Calculated properties

Experiment gives AuCu3 (Pm-3m) a formation enthalpy of -29 kJ/mol (320 K). When auricupride (AuCu3) is calculated with MACE-MPA-0 (machine-learned potential), the E_f is 0.0 eV atom⁻¹.

We ran GAM on ScCoH6 (space group R-3m) and found that its E_f is 0.1 eV atom⁻¹.

When PtGaGe (space group F-43m) is calculated with r2SCAN, the E_f is -0.5 eV atom⁻¹.

We ran HSE06 on Cs2K2ZnP2 (space group R-3m) and found that its E_f is -0.4 eV atom⁻¹.

When Tl2HfBr2I4 (space group C2/m) is calculated with LDA (remark: doubtful: it includes the strain energy of another functional's geometry), the E_f is -1.2 eV atom⁻¹.

When InGa4As2P3 (space group R3m) is calculated with MACE-MPA-0 (machine-learned potential), the E_f is -0.3 eV atom⁻¹.

We ran HSE06 on Cs2InScS4 (space group P-3m1) and found that its E_f is -1.4 eV atom⁻¹.

We ran r2SCAN on Sc2In2AlN5 (space group C2/m) and found that its E_f is -1.0 eV atom⁻¹.

We ran LDA on LuSbO4 (space group Cmmm) and found that its E_f is -2.7 eV atom⁻¹.

When MgSc2N (space group P63/mmc) is calculated with HSE06 (remark: doubtful: it includes the strain energy of another functional's geometry), the E_f is -1.0 eV atom⁻¹.

We ran r2SCAN on ScCu2Sn3 (space group P6/mmm) and found that its E_f is 0.2 eV atom⁻¹.

We ran r2SCAN+D3(BJ)-ATM on Sr2CaRuO6 (space group I4/m) and found that its E_f is -2.5 eV atom⁻¹.